Calculated properties

| compound | symmetry | case | theory | remark | result | expt. |
|---|---|---|---|---|---|---|
| ordered BeZnSe$_{0.5}$Te$_{1.5}$ | Cm, monoclinic | - | r2SCAN | - | harmonic average of the effective mass of holes over crystal directions 0.293 m₀ | - |
| magnesium molybdate | C2/c, monoclinic | - | HISS | - | calculated energy band gap 5.28 eV | MgMoO4 (C2/m): optical gap = 4.97 eV (the energy at which the edge's Urbach tails converge, from 100 to 500 K, by optical absorption, on a single crystal) |
| ordered YTe$_{0.5}$Se$_{0.5}$ | R3m, rhombohedral | uniaxially strained by -0.75% along [11$\bar{2}$0] | r2SCAN | doubtful | Fermi-surface average of v$_{F}$ 2.936 10⁵ m/s | - |
| Sc$_{3}$BiSeTe$_{5}$ | Cm, monoclinic | - | r2SCAN+SOC | doubtful: it includes the strain energy of another functional's geometry | formation energy from the elements -1.16 eV atom⁻¹ | - |
| VWS4 | Amm2 | - | LDA | doubtful: it includes the strain energy of another functional's geometry | formation energy from the elements -1.04 eV atom⁻¹ | - |
| CsRbMgSe$_{2}$ | I$\bar{4}$m2, tetragonal | - | LDA | - | softest optical mode frequency at q = 0 (negative if unstable) -56.63 cm⁻¹ | - |
| LiZrBi | P4/nmm, tetragonal | - | HSE06 | - | bulk modulus B$_{0}$ 38 GPa | - |
| AgPt | P4/mmm, tetragonal | 1/1 superlattice | MS-B86bl | - | density of electronic states g(E) within roughly 0.4 eV on either side of the Fermi level 0.852 states/eV per atom | - |